- calcite-type ferric borate: r2SCAN+D4 (remark: without LO-TO splitting) top zone-centre optical mode 1220 1/cm
- Ag2GeS3 in No. 36: HSE06+D3 a-axis lattice constant 11.653 angstrom, lattice parameter b 6.981 angstrom, lattice parameter c 6.356 angstrom [lab value: a = 11.791, b = 7.079, c = 6.344 Å (diffraction, on the paper's own axes)]
- orthorhombic gadolinium orthoferrite: r2SCAN+U, harmonic (remark: with Born charges and ε∞ in PBEsol+U) highest zone-center phonon frequency with LO-TO splitting 649 1/cm
- alpha-manganese arsenide: PBE+U magnetization M 2.02 μB per atom [lab value: saturation moment per atom = 1.7 μB (hexagonal NiAs-type, single crystal, 0 K, magnetization)]